Calculated properties

In experiments on SrMnF6 (R-3m), a = 7.02, c = 6.78 Å (BaGeF6 type, powder, X-ray diffraction) and the density is 4.43 g/cm³ (BaGeF6 type, powder, X-ray density). HSE06 hybrid DFT gives SrMnF6 [R-3m] a lattice parameter along the a axis of 7.176 Å, a lattice constant c of 6.816 Å, a ρ of 4.204 g/cm³ and an average nearest-neighbour interatomic distance of 1.913 Å.

In the lab, AgCd2GaSe4 (orthorhombic wurtzite superstructure) shows a density of 5.763 g/cm³ (calculated from lattice parameters). r2SCAN meta-GGA predicts that AgCd2GaSe4 [I-42m] has a lattice parameter along the a axis of 6.082 Å, a lattice constant c of 11.62 Å, a ρ of 5.551 g/cm³ and an average nearest-neighbour interatomic distance of 2.509 Å.

HSE06 hybrid DFT gives Na2PbGeSe4 [Cm] (+2.25% biaxial strain in the (010) plane) a lattice parameter along the a axis of 7.775 Å, a unit cell dimension b of 10.04 Å, a lattice constant c of 6.404 Å, a ρ of 5.130 g/cm³, an average nearest-neighbour interatomic distance of 2.580 Å and a shortest Ge nearest-neighbour distance of 2.358 Å.

r2SCAN meta-GGA predicts that GeSi3 [Cc] (-1.5% uniaxial strain along [100]) has a lattice parameter along the a axis of 9.351 Å, a unit cell dimension b of 6.736 Å, a lattice constant c of 6.676 Å, a ρ of 3.470 g/cm³, an average nearest-neighbour interatomic distance of 2.342 Å and a shortest Si nearest-neighbour distance of 2.316 Å.

r2SCAN meta-GGA predicts that CoGa [R-3m] has a lattice parameter along the a axis of 4.020 Å, a lattice constant c of 4.929 Å, a ρ of 9.289 g/cm³, an average nearest-neighbour interatomic distance of 2.462 Å and an average distance d_avg from Ga to the 8 nearest atoms of 2.463 Å.

HSE06+D3 gives BSeCl [Amm2] a lattice parameter along the a axis of 3.202 Å, a unit cell dimension b of 7.567 Å, a lattice constant c of 6.510 Å, a ρ of 2.636 g/cm³, an average nearest-neighbour interatomic distance of 1.799 Å and a shortest Se nearest-neighbour distance of 1.961 Å.

r2SCAN meta-GGA gives InAl3P2As2 [R3m] a lattice parameter along the a axis of 4.019 Å, a lattice constant c of 39.38 Å, a ρ of 3.685 g/cm³, an average nearest-neighbour interatomic distance of 2.415 Å, a shortest In nearest-neighbour distance of 2.507 Å and a distance from In to its farthest first-shell neighbor of 2.633 Å.

DFT (PBEsol) predicts that K4H4TeS3 [P1] has a lattice parameter along the a axis of 5.339 Å, a unit cell dimension b of 7.394 Å, a lattice constant c of 7.558 Å, a ρ of 2.376 g/cm³ and an average nearest-neighbour interatomic distance of 1.929 Å.

r2SCAN meta-GGA gives Hf2MoPd [Fm-3m] a lattice parameter along the a axis of 6.584 Å, a ρ of 13.02 g/cm³ and an average nearest-neighbour interatomic distance of 2.851 Å.

r2SCAN meta-GGA gives Ca2MnN2 [C2/m] a lattice parameter along the a axis of 10.89 Å, a unit cell dimension b of 4.990 Å, a lattice constant c of 6.556 Å, a ρ of 3.474 g/cm³, an average nearest-neighbour interatomic distance of 2.056 Å and a β (conventional cell) of 118.9 deg.

r2SCAN meta-GGA gives Ba2ScAsO6 [Fm-3m] a lattice parameter along the a axis of 8.005 Å, a ρ of 6.352 g/cm³, an average nearest-neighbour interatomic distance of 2.090 Å and an average distance d_avg from O to the 2 nearest atoms of 2.001 Å.

Experimentally, V2CuS4 (spinel, Fd-3m) has a density of 4.12 g/cm³ (X-ray density). r2SCAN meta-GGA predicts that V2CuS4 [Imm2] has a lattice parameter along the a axis of 3.203 Å, a unit cell dimension b of 14.30 Å, a lattice constant c of 5.557 Å, a ρ of 3.832 g/cm³, an average nearest-neighbour interatomic distance of 2.250 Å and a shortest S nearest-neighbour distance of 2.128 Å.

r2SCAN meta-GGA predicts that Ga7Sb5As2 [R3m] (at 2 GPa) has a lattice parameter along the a axis of 4.204 Å, a lattice constant c of 71.95 Å, a ρ of 5.638 g/cm³, an average nearest-neighbour interatomic distance of 2.545 Å, a shortest As nearest-neighbour distance of 2.432 Å and a distance from As to its farthest first-shell neighbor of 2.531 Å.

r2SCAN meta-GGA gives CuNiO2 [C2/m] (-1% biaxial strain in the (001) plane) (remark: doubtful) a lattice parameter along the a axis of 5.368 Å, a unit cell dimension b of 2.791 Å, a lattice constant c of 5.591 Å, a ρ of 6.797 g/cm³, an average nearest-neighbour interatomic distance of 1.979 Å and a shortest Cu nearest-neighbour distance of 1.961 Å.

r2SCAN meta-GGA predicts that MgHg4STe4 [Imm2] has a lattice parameter along the a axis of 4.551 Å, a unit cell dimension b of 4.574 Å, a lattice constant c of 31.52 Å, a ρ of 6.929 g/cm³, an average nearest-neighbour interatomic distance of 2.741 Å and a shortest Hg nearest-neighbour distance of 2.655 Å.

r2SCAN meta-GGA gives NbRh7 [Fm-3m] a lattice parameter along the a axis of 7.669 Å, a ρ of 11.98 g/cm³ and an average nearest-neighbour interatomic distance of 2.711 Å.

r2SCAN meta-GGA predicts that Ta4Nb3 [P6/mmm] (-2.4% biaxial strain in the (0001) plane) has a lattice parameter along the a axis of 5.086 Å, a lattice constant c of 5.593 Å, a ρ of 13.29 g/cm³, an average nearest-neighbour interatomic distance of 2.669 Å, a shortest Nb nearest-neighbour distance of 2.543 Å and a distance from Nb to its farthest first-shell neighbor of 2.543 Å.

HSE06 hybrid DFT predicts that CaBi2O6 [P-31m] (+0.5% biaxial strain in the (0001) plane) has a lattice parameter along the a axis of 5.531 Å, a lattice constant c of 5.016 Å, a ρ of 6.924 g/cm³, an average nearest-neighbour interatomic distance of 2.135 Å, a shortest Ca nearest-neighbour distance of 2.433 Å and a distance from Ca to its farthest first-shell neighbor of 2.433 Å.

HSE06 hybrid DFT predicts that Pb4SSe2Te [R3m] has a lattice parameter along the a axis of 4.386 Å, a lattice constant c of 42.99 Å, a ρ of 7.972 g/cm³, an average nearest-neighbour interatomic distance of 3.073 Å, a shortest S nearest-neighbour distance of 3.014 Å and a distance from S to its farthest first-shell neighbor of 3.017 Å.

HSE06 hybrid DFT predicts that LiFeF6 [R-3] has a lattice parameter along the a axis of 5.105 Å, a lattice constant c of 13.12 Å, a ρ of 2.974 g/cm³, an average nearest-neighbour interatomic distance of 1.779 Å, a shortest F nearest-neighbour distance of 1.740 Å and a distance from F to its farthest first-shell neighbor of 1.740 Å.

r2SCAN meta-GGA predicts that Hg2GeSiAs4 [I-4] (-2% uniaxial strain along [001]) has a lattice parameter along the a axis of 5.984 Å, a lattice constant c of 10.99 Å, a ρ of 6.765 g/cm³, an average nearest-neighbour interatomic distance of 2.448 Å, a shortest Ge nearest-neighbour distance of 2.448 Å and a distance from Ge to its farthest first-shell neighbor of 2.448 Å.

r2SCAN meta-GGA predicts that Ba2AuP [R-3m] has a lattice parameter along the a axis of 4.705 Å, a lattice constant c of 22.98 Å, a ρ of 5.683 g/cm³ and an average nearest-neighbour interatomic distance of 3.262 Å.

r2SCAN meta-GGA predicts that Sn2Ge5C [Cmm2] (+1.6% biaxial strain in the (100) plane) has a lattice parameter along the a axis of 7.831 Å, a unit cell dimension b of 8.127 Å, a lattice constant c of 5.758 Å, a ρ of 5.551 g/cm³, an average nearest-neighbour interatomic distance of 2.313 Å and a shortest Ge nearest-neighbour distance of 2.136 Å.

Measurements on TaIr3 (Pm-3m) at ambient pressure find a = 3.889 Å (diffraction) and a density of 20.6 g/cm³ (approximate). r2SCAN meta-GGA predicts that L12 TaIr3 (at 4 GPa) has a lattice parameter along the a axis of 3.884 Å, a ρ of 21.47 g/cm³, an average nearest-neighbour interatomic distance of 2.746 Å, a shortest Ir nearest-neighbour distance of 2.746 Å, a distance from Ir to its farthest first-shell neighbor of 2.746 Å and a dilatation ΔV/V of -1.107 %.

r2SCAN meta-GGA predicts that Sr2OIBr [Ima2] (-0.75% biaxial strain in the (100) plane) has a lattice parameter along the a axis of 6.403 Å, a unit cell dimension b of 12.41 Å, a lattice constant c of 7.535 Å, a ρ of 4.415 g/cm³, an average nearest-neighbour interatomic distance of 2.714 Å and a shortest Br nearest-neighbour distance of 3.145 Å.

r2SCAN meta-GGA predicts that YPdZnGe2 [I-4m2] has a lattice parameter along the a axis of 4.095 Å, a lattice constant c of 10.71 Å, a ρ of 7.504 g/cm³ and an average nearest-neighbour interatomic distance of 2.605 Å.

HSE06 hybrid DFT predicts that AgTaCl6 [R-3] has a lattice parameter along the a axis of 6.498 Å, a lattice constant c of 17.61 Å, a ρ of 3.881 g/cm³, an average nearest-neighbour interatomic distance of 2.410 Å, a shortest Cl nearest-neighbour distance of 2.355 Å and a distance from Cl to its farthest first-shell neighbor of 2.355 Å.

r2SCAN meta-GGA predicts that CsPbO6I [P312] (at 5 GPa) has a lattice parameter along the a axis of 5.408 Å, a lattice constant c of 6.235 Å, a ρ of 5.920 g/cm³, an average nearest-neighbour interatomic distance of 2.028 Å, a shortest Cs nearest-neighbour distance of 2.883 Å and a distance from Cs to its farthest first-shell neighbor of 2.883 Å.

DFT (PBEsol) predicts that MoCr5 [C2/m] has a lattice parameter along the a axis of 9.083 Å, a unit cell dimension b of 2.880 Å, a lattice constant c of 5.758 Å, a ρ of 8.271 g/cm³, an average nearest-neighbour interatomic distance of 2.455 Å and a β (conventional cell) of 108.4 deg.

When NiGe (Pnma) is measured, a = 5.381, b = 3.428, c = 5.811 Å (diffraction, on the paper's own axes). r2SCAN meta-GGA predicts that MnP-type nickel germanide (-1% biaxial strain in the (001) plane) has a lattice parameter along the a axis of 5.233 Å, a unit cell dimension b of 3.429 Å, a lattice constant c of 5.883 Å, a ρ of 8.264 g/cm³, an average nearest-neighbour interatomic distance of 2.321 Å and a shortest Ni nearest-neighbour distance of 2.321 Å.

r2SCAN meta-GGA gives SrPbSn2O6 [R3] (-0.8% uniaxial strain along [0001]) a lattice parameter along the a axis of 5.586 Å, a lattice constant c of 16.73 Å, a ρ of 6.923 g/cm³, an average nearest-neighbour interatomic distance of 2.135 Å, a shortest Pb nearest-neighbour distance of 2.364 Å and a distance from Pb to its farthest first-shell neighbor of 2.364 Å.

Measurements on unstrained V2O3 (corundum, R-3c) find a = 4.951 Å and a density of 4.87 g/cm³ (given as specific gravity). DFT (PBEsol) gives corundum V2O3 [R-3c] (+2% biaxial strain in the (11-20) plane) a lattice parameter along the a axis of 4.824 Å, a lattice constant c of 14.51 Å, a ρ of 5.209 g/cm³, an average nearest-neighbour interatomic distance of 1.957 Å, a shortest O nearest-neighbour distance of 1.955 Å and a distance from O to its farthest first-shell neighbor of 2.027 Å.